DFT results

Calculations on Al₂GaInSe₆ (R3, No. 146) with r²SCAN (remark: doubtful: it includes the strain energy of another functional's geometry) yield a ΔHf of -0.73 eV atom⁻¹.

Calculations on the (100) face of rutile IrO₂ (11.3 Å film) with LDA yield a work function Φ of 6.49 eV.

Calculations on HfZrGe2Si2 (F222) with PET-OMat-S (machine-learned potential) yield a V/N of 17.3 A^3/atom.

Calculations on the (001) surface of Ag (Fm-3m) (12.2 Å film) with LDA (VWN) (remark: doubtful: it includes the strain energy of another functional's geometry) yield a surface energy of 1.28 J/m^2. Experimentally, Ag (Fm-3m) has a mean surface energy of 1.13 J/m² (solid-vapor).

With SevenNet-0 (machine-learned potential), we obtain for Al₂O₅Zr (Cmcm, No. 63) a ΔHf of -3.09 eV atom⁻¹.

Calculations on the (001) face of rutile O₂W (6.8 Å film) with GGA-PBE yield an avg. NN distance rNN of 1.942 Å, a separation of the film's two opposite outermost atomic planes of 5.232 Å and a minimum distance between any two atoms of 1.911 Å.

With r²SCAN, we obtain for the (110) face of CsCl-type ClK (10.6 Å film) an avg. NN distance rNN of 3.233 Å, a separation of the film's two opposite outermost atomic planes of 8.016 Å and a minimum distance between any two atoms of 3.214 Å.

Calculations on Ag₃Pd (I4/mmm, No. 139) with r²SCAN yield a calculated bandgap energy of 0.00 eV.

Calculations on chlorine substituting for tellurium (site 3 of 4) in BrMoTe₄ (P1̄, No. 2) (1 in 16) with optB88-vdW yield a largest local spin magnetic moment μ_spin of 0.318 μ_B.

With PET-OMat-S (machine-learned potential), we obtain for the (110) face of AlCoNiTi (P4mm, No. 99) (6.2 Å film) a surface energy of 1.66 J/m^2.

Calculations on selenium substituting for bromine in AsBr₂RbSn₂ (P6̄m2, No. 187) (1 in 8) with LDA (remark: doubtful: it includes the strain energy of another functional's geometry) yield a substitution energy of 1.59 eV.

Calculations on phosphorus substituting for sulfur in rock-salt CdS (Fm3̄m, No. 225) (1 in 16) with GGA-PBEsol yield a substitution energy of 2.07 eV.

Calculations on GaInLi₃ (R3m, No. 160) with PET-OMAD-S (machine-learned potential) (remark: without LO-TO splitting) yield a highest-frequency Γ mode without LO–TO splitting of 368 cm^-1.

With GGA-PBEsol, we obtain for Ca₂ClF₃ (R3m, No. 160) an orientationally averaged electronic relative permittivity εr,∞ of 2.538.

Calculations on Al₂Cs₂OS₃ (R3̄m, No. 166) with GGA-PBE yield a ρ_calc of 3.130 g/cm3, an avg. NN distance rNN of 2.414 Å, a lattice parameter a of 7.216 Å, a cell parameter along the c axis of 15.25 Å, a mean interatomic distance between oxygen and its 2 nearest neighbouring atoms of 1.705 Å and a mean interatomic distance between sulfur and its 2 nearest neighbouring atoms of 2.244 Å.

Calculations on a neutral bromine antisite on the chlorine site in ordered LiCl₀.₅Br₀.₅ (R3̄m, No. 166) (28-atom cell, from the pure elements) with PET-OMat-S (machine-learned potential) yield a formation enthalpy of 0.62 eV.

Calculations on WC-type NbN (P-6m2) with rVV10 yield an average DOS within approximately ±0.4 eV of the Fermi level of 0.121 states/eV per atom.

Calculations on Al₃Pt₂ (P3̄m1, No. 164) with GGA-PBEsol yield a lattice parameter a of 4.207 Å, a cell parameter along the c axis of 5.178 Å, a ρ_calc of 9.856 g/cm3, an avg. NN distance rNN of 2.512 Å and a minimum distance between any two atoms of 2.497 Å. When Al3Pt2 (P-3m1) is measured, a = 4.207, c = 5.173 Å (Ni2Al3 type, powder XRD with LaB6 standard). When Al3Pt2 (phase not stated) is measured, the density is 9.862 g/cm³ (phase stable below 1794 K, X-ray).

Calculations on zirconium substituting for hafnium in HfN₃Ti₂ (I4/mmm, No. 139) (1 in 5) with revPBE yield an average DOS within approximately ±0.4 eV of the Fermi level of 0.387 states/eV per atom.

Calculations on a neutral Zn vacancy in smithsonite (ZnCO3) (R-3c) (40-atom cell, from the pure elements) with MACE-MPA-0+D3(BJ) (machine-learned potential) yield a formation enthalpy of 4.79 eV.

With optB88-vdW, we obtain for a neutral bromine vacancy in wurtzite BrLi (36-atom cell, Li-rich) (remark: doubtful: it includes the strain energy of another functional's geometry) a formation enthalpy of 0.94 eV.

With GGA-PBEsol, we obtain for the (11-20) surface of TiNbAlC (P-6m2) (4.6 Å film) an avg. NN distance rNN of 2.220 Å, a separation of the film's two opposite outermost atomic planes of 2.964 Å and a minimum distance between any two atoms of 2.004 Å.

With r²SCAN, we obtain for Na3LiF4 (Pm-3m) an orientationally averaged electronic relative permittivity εr,∞ of 1.847, a direction-averaged n(0) of 1.359 and an optical birefringence (extraordinary minus ordinary) of 0.000.

With r²SCAN, we obtain for mercury substituting for indium (site 2 of 3) in In₅Th₃ (Cmcm, No. 63) (1 in 20) a substitution energy of 0.21 eV.

With PET-OMat-S (machine-learned potential), we obtain for the (11-20) surface of CdHgSSe (R3m) (8.5 Å film) a surface energy of 0.19 J/m^2.

Calculations on the (010) face of IrO₄Ti (P2₁/c, No. 14) (6.9 Å film) with GGA-PBEsol yield a surface energy of 1.59 J/m^2.

Calculations on the (100) face of ferroelectric NNaO₂ (3.5 Å film) with LAK yield an ionisation energy of 6.14 eV.

Calculations on antimony substituting for titanium in BaO₆SnSrTi (I4̄, No. 82) (1 in 4) with GGA-PBEsol (remark: doubtful) yield a substitution energy of 6.35 eV.

With GGA-PBE, we obtain for C₃Ge₃Si₂ (P3m1, No. 156) a V/N of 13.9 A^3/atom.

With r2SCAN+rVV10, we obtain for a two-dimensional structure of SSeW (R3m, No. 160) (2 layers) (remark: doubtful) an ionisation energy of 5.81 eV.

Calculations on antimony substituting for tin in 1T-S₂Sn (under -2.4% of biaxial strain in the (0001) plane, 1 in 9) with PBE+D3(BJ) yield a substitution energy of 1.12 eV.

With LDA, we obtain for Al₂C₂Cr₂MoNb (P3m1, No. 156) a lattice parameter a of 2.928 Å and a cell parameter along the c axis of 12.99 Å.